Computed values

| crystal | space group | method | mass density [g/cm3] | average nearest-neighbor distance [angstrom] | length of lattice vector a [angstrom] | mean distance between the gold site and the 12 closest atoms [angstrom] | measured |
|---|---|---|---|---|---|---|---|
| Au | Fm-3m | DFT-PBEsol | 19.24 | 2.886 | 4.082 | 2.886 | density 19.3 g/cm³ (pure), a = 4.08 Å (fcc) |